Computed values

hybrid DFT (HSE06) predicts that orthorhombic LaAuGa2 [Cmcm] has a N(E) within ~0.4 eV of EF of 0.277 states/eV per atom, a G_Hill of 46.23 GPa, an isotropic Young's modulus in the Voigt–Reuss–Hill (VRH) scheme of 117.4 GPa, a ν_VRH of 0.270, a longitudinal sound velocity vl (polycrystalline) of 3.949 km/s and a transverse sound velocity vt of the polycrystalline aggregate of 2.217 km/s. r²SCAN+D3(BJ)-ATM gives the (001) surface of Zr3Zn4In2 [C2/m] (14.7 Å film) a surface energy of 1.55 J/m2. SCAN predicts that a Zr-on-Hf substitution (site 2 of 2) in orthorhombic Hf3TiN4 [Cmmm] (16.7% Zr-doped) has a N(E) within ~0.4 eV of EF of 0.343 states/eV per atom. DFT-PBEsol gives Ti5Ru4Ga [P4/mmm] a N(E) within ~0.4 eV of EF of 0.586 states/eV per atom. DFT-PBEsol gives tetragonal MgSc4Zr [P4/mmm] a N(E) within ~0.4 eV of EF of 1.444 states/eV per atom. BEEF-vdW predicts that the (11-20) rhombohedral CsCO3 surface [R-3c] (8.9 Å thick layer) has a WF of 6.42 eV. hybrid DFT (HSE06) predicts that a neutral N interstitial in rhombohedral Pd4GaAl3 [R3] (32-atom supercell) has a N(E) within ~0.4 eV of EF of 0.185 states/eV per atom. Experimentally, Ni0.5Pt0.5 (alloy, Fm-3m) has an ordered moment of 0.28 μB (for Ni, magnetic diffuse neutron scattering). hybrid DFT (HSE06) gives CuAu-type NiPt a N(E) within ~0.4 eV of EF of 0.339 states/eV per atom, a spin polarization near the Fermi level of -37.28 % and a maximum site-projected spin moment of 1.219 μ_B. r²SCAN+D3(BJ)-ATM gives orthorhombic Hf2MoPtSi2 [Pmn21] a N(E) within ~0.4 eV of EF of 0.507 states/eV per atom. rVV10 gives an ultrathin sheet of monoclinic CaTlI3 [P21/m] (layer count 4) an electron band mass of 0.68 m₀. DFT-PBEsol predicts that the (11-20) surface of WB2 [R-3m] (4.5 Å film) has a N(E) within ~0.2 eV of EF of 0.178 states/eV per atom. In the lab, Nb (phase not stated) shows a work function of 4.2 eV (polycrystal, preferred literature value). DFT-PBEsol predicts that the (10-10) hexagonal Nb surface [P63/mmc] (9.4 Å thick layer) has a WF of 4.16 eV. r²SCAN+SOC gives the (001) monoclinic Pt5P2 surface [C2/c] (7.3 Å thick layer) a WF of 5.17 eV. BEEF-vdW predicts that Cu substituting for Cd in CdSnGe2O7 [Imma] (1 in 4) has a total magnetization of the cell of 1 μ_B and a maximum site-projected spin moment of 0.588 μ_B. HSE06+D3(BJ) gives TaMoSe3Te [Cm] (remark: doubtful: it includes the strain energy of another functional's geometry) a heat of formation of -0.72 eV atom⁻¹. Measurements on ScAlO3 (Pnma) find a volume of 9.30 Å³/atom (293 K, diffraction). DFT (r2SCAN) gives ScAlO3 perovskite an average volume per atom of 9.3 Å³/atom. As measured, WSe2 (P63/mmc) has a volume of 20.26 Å³/atom (diffraction). PET-OMat-S+D3(BJ) (machine-learned potential) predicts that 2H-WSe2 has an average volume per atom of 20.0 Å³/atom. DFT-PBEsol predicts that a Cl-on-S substitution (site 2 of 4) in monoclinic ZrSn3S6Te2 [Cm] (substituted fraction x = 1/12) has an energy of substitution of -0.71 eV. DFT-PBEsol predicts that AgZn4 [C2/m] has a N(E) within ~0.2 eV of EF of 0.259 states/eV per atom. TASK gives Pd6Au5In [Immm] a N(E) within ~0.4 eV of EF of 0.375 states/eV per atom. r²SCAN+rVV10 gives the (100) tetragonal LiAgMoO4 surface [I-4] (7.6 Å thick layer) a calculated E_gap of 3.15 eV. hybrid DFT (HSE06) gives a neutral missing Te atom (next to 1 Mg and 3 Zn) in monoclinic MgZn4S3Te2 [Cm] (30-atom cell, μi = μi(pure element)) (remark: doubtful: it includes the strain energy of another functional's geometry) an E_f of 2.74 eV. DFT (r2SCAN) gives Ni substituting for Ga in CuHg2GaSe4 [I-4] (1 in 5) (remark: doubtful: the moment doesn't fit the electron count, so bands are partly filled on this k-mesh) a total magnetization of the cell of 2.764 μ_B and a maximum site-projected spin moment of 1.302 μ_B. hybrid DFT (HSE06) gives a neutral missing Sc atom (site 1 of 2) in orthorhombic Sc4In3N7 [Immm] (28-atom supercell) a calculated largest gap near EF of 2.844 eV and a calculated gap between the highest occupied and lowest unoccupied levels of 0.000 eV.